Computed values

formula	space group	functional	result	measured
vacancy-ordered double perovskite Rb2SnBr6	Fm-3m	DFT-LDA	lattice constant a 10.328 Å	a = 10.678 Å (powder X-ray diffraction)
trirutile cobalt antimonate	-	HSEsol	lattice constant a 4.626 Å; lattice constant c 9.228 Å	a = 4.649, c = 9.276 Å (diffraction)
BaMn2Sb2	No. 139	vdW-DF2	lattice constant a 4.486 Å; lattice constant c 14.804 Å	a = 4.397, c = 14.33 Å (tetragonal ThCr2Si2-type, single crystal, 300 K, single-crystal XRD)
La3CuO2S3	No. 62	B3LYP	lattice constant a 14.277 Å; lattice constant b 3.989 Å; lattice constant c 12.780 Å	a = 14.032, b = 3.934, c = 12.521 Å (diffraction, on the paper's own axes)
Gd4GaSbS9	Aea2	DFT (PBE)	lattice constant a 13.639 Å; lattice constant b 13.989 Å; lattice constant c 14.315 Å	a = 13.573, b = 13.896, c = 14.098 Å (293 K, diffraction, on the paper's own axes)
pyrite-type platinum diantimonide	No. 205	vdW-DF2	lattice constant a 6.815 Å	a = 6.43 Å (cubic)
CdI2-type manganese(II) iodide	-	r²SCAN+U+rVV10	lattice constant a 4.144 Å; lattice constant c 6.843 Å	a = 4.146, c = 6.829 Å (CdI2 type, 298 K)
stannite-type copper zinc germanium selenide	-	r²SCAN-L	lattice constant a 5.605 Å; lattice constant c 11.256 Å	a = 5.606 Å (reported as stannite, Cu/Zn disorder likely, X-ray diffraction)
Eu3Sb4S9	No. 62	r²SCAN+D3	lattice constant a 16.245 Å; lattice constant b 3.985 Å; lattice constant c 23.623 Å	a = 16.495, b = 4.031, c = 23.843 Å (diffraction, on the paper's own axes)
CdP4	P21/c	DFT (PBEsol)	lattice constant a 5.224 Å; lattice constant b 5.119 Å; lattice constant c 7.601 Å	a = 5.27, b = 5.19, c = 7.66 Å (X-ray diffraction, on the paper's own axes)
Pb5S2I6	No. 12	SCAN	lattice constant a 14.608 Å; lattice constant b 4.466 Å; lattice constant c 14.842 Å; cell angle β 98.41 degrees	a = 14.338, b = 4.437, c = 14.552 Å (single crystal, single-crystal X-ray diffraction, on the paper's own axes)
KIn(TeO3)2	No. 62	AM05	lattice constant a 13.361 Å; lattice constant b 5.853 Å; lattice constant c 8.569 Å	a = 13.304, b = 5.834, c = 8.251 Å (298 K, diffraction, on the paper's own axes)
tetraindium tritelluride	No. 58	PBE0	lattice constant a 12.938 Å; lattice constant b 16.241 Å; lattice constant c 4.432 Å	a = 12.756, b = 15.63, c = 4.441 Å (diffraction, on the paper's own axes)
CsTbCdSe3	No. 63	rVV10	lattice constant a 4.317 Å; lattice constant b 15.846 Å; lattice constant c 11.237 Å	a = 4.261, b = 15.832, c = 11.11 Å (153 K, diffraction, on the paper's own axes)
GdRh2Si2	No. 139	HSEsol	lattice constant a 4.008 Å; lattice constant c 9.937 Å	a = 4.042, c = 9.986 Å (ThCr2Si2-type tetragonal, powder X-ray diffraction)
SrBi2Nb2O9	Cmc21	DFT (PBEsol)	lattice constant a 24.869 Å; lattice constant b 5.543 Å; lattice constant c 5.554 Å	a = 25, b = 5.506, c = 5.506 Å (diffraction, on the paper's own axes)